DFT results

HSE06 predicts that rhombohedral TbCu₃S₃ [#148] (remark: 4f levels left out) has a calculated Eg (direct) of 2.47 eV. Experimentally, TbCu3S3 (trigonal, P-3) has a band gap of 1.62 eV (conductivity).
HSE06 predicts that LuScN2 [R-3m] has a calculated Eg (direct) of 1.75 eV, a density ρ of 8.32 g/cm³ and an energy above the lowest-energy combination of other phases of 29 meV/atom.
HSE06 gives rhombohedral zinc cyanamide (ZnCN₂) [#166] a calculated Eg (direct) of 4.81 eV.
HSE06 gives monoclinic Sc₂GeO₅ [#15] a calculated Eg (direct) of 6.21 eV.
optB86b-vdW predicts that CdI2-type GeI2 [P-3m1] has a calculated Eg (direct) of 1.93 eV. Experiment gives it a band gap of 2.59 eV (optical measurement).
HSE06 predicts that monoclinic CsGaSe₃ [#14] has a calculated Eg (direct) of 2.80 eV. As measured, it has an optical gap of 2.17 eV (at an unstated temperature, by diffuse reflectance, on a powder).
HSE06 gives hexagonal K₃Ta₃O₆(BO₃)₂ [#189] a calculated Eg (direct) of 4.39 eV and a calculated Eg (with SOC) of 4.21 eV. Measurements on it find an optical gap of 4.2 eV (at an unstated temperature) and a band gap of 4.0 eV (tungsten bronze).
HSE06 predicts that CaLa4Si3O13 [P63] has a calculated Eg (direct) of 6.49 eV.
HSE06+D3 predicts that tetragonal In₂GeS [#122] has a calculated Eg (direct) of 0.81 eV, a density ρ of 5.19 g/cm³ and an energy above the lowest-energy combination of other phases of 74 meV/atom.
HSE06 gives orthorhombic CdSnSbP [#24] a calculated Eg (direct) of 0.38 eV.
r²SCAN+U+rVV10 predicts that trigonal NaNiIO₆ [#149] has a calculated Eg (direct) of 2.07 eV.
HSE06 predicts that cubic lanthanum gallate has a calculated Eg (direct) of 5.00 eV, a density ρ of 7.34 g/cm³ and an energy above the lowest-energy combination of other phases of 65 meV/atom. When LaGaO3 (orthorhombic perovskite, Pnma) is measured, the band gap is 4.4 eV. When LaGaO3 (perovskite, Pnma) is measured, the density is 7.208 g/cm³ (from unit-cell volume).
HSE06 gives trigonal Cu₂SiSe₃ [#144] a calculated Eg (direct) of 1.26 eV.
HSE06 predicts that rhombohedral In₆IrO₁₂ [#148] has a calculated Eg (direct) of 1.91 eV.
HSE06 gives trigonal SrZn₂As₂ [#164] a calculated Eg (direct) of 1.19 eV.
r²SCANh gives Ag2CdSiSe4 [I-42m] a calculated Eg (direct) of 1.46 eV, a calculated Eg (with SOC) of 1.37 eV, a density ρ of 5.44 g/cm³ and an energy above the lowest-energy combination of other phases of 15 meV/atom.
HSEsol predicts that monoclinic LiGaSn₂Se₆ [#9] has a calculated Eg (direct) of 2.36 eV, a calculated Eg (with SOC) of 2.28 eV, a density ρ of 4.49 g/cm³ and an energy above the lowest-energy combination of other phases of 44 meV/atom.
r²SCAN+rVV10 predicts that triclinic ZnAuGaS₃ [#1] has a calculated Eg (direct) of 2.01 eV.
HSE06 gives rhombohedral ZnInAlS₄ [#160] a calculated Eg (direct) of 1.72 eV.
HSE06 predicts that BaCaGa4O8 [Imm2] has a calculated Eg (direct) of 4.89 eV and a calculated Eg (with SOC) of 4.89 eV.
HSE06 predicts that ZnTe [F-43m] has a calculated Eg (direct) of 2.32 eV. Measurements on it find a band gap of 2.25 eV (cubic, 300 K).
HSE06 predicts that ZnBeSe2 [I-42d] has a calculated Eg (direct) of 3.61 eV and a calculated Eg (with SOC) of 3.47 eV.
HSE06 gives ZnPo [F-43m] a calculated Eg (direct) of 0.47 eV.
HSE06 predicts that cubic Zn₃BeSe₄ [#215] has a calculated Eg (direct) of 2.99 eV.
HSE06 gives Zn2TaN3 [P31m] a calculated Eg (direct) of 2.89 eV and a density ρ of 7.61 g/cm³.
HSE06 gives Cu2ZnSiSe4 [Pmn21] a calculated Eg (direct) of 1.68 eV and a calculated Eg (with SOC) of 1.64 eV. Experimentally, Cu2ZnSiSe4 (Pmn21) has a smallest direct gap of 2.35 eV (wurtz-stannite, 300 K) and a band gap of 2.35 eV (roughly, a direct gap, at room temperature, by electrolyte electroreflectance, on a single crystal).
HSE06 gives monoclinic SrAlRuO₅ [#15] a calculated Eg (direct) of 2.47 eV.
r²SCANh predicts that CaAlSiO4F [C2/c] has a calculated Eg (direct) of 7.14 eV, a density ρ of 3.46 g/cm³ and an energy above the lowest-energy combination of other phases of -2 meV/atom.
HSE06 predicts that Ba2PrInSe5 [Cmc21] (remark: 4f levels left out) has a calculated Eg (direct) of 1.90 eV.
HSE06 gives monoclinic Sr₂TaN₃ [#15] a calculated Eg (direct) of 3.58 eV, a density ρ of 6.20 g/cm³ and an energy above the lowest-energy combination of other phases of 12 meV/atom.
HSE06 gives monoclinic GeSeS [#14] a calculated Eg (direct) of 3.02 eV.
HSE06 gives defect chalcopyrite zinc thiogallate [#82] a calculated Eg (direct) of 3.55 eV.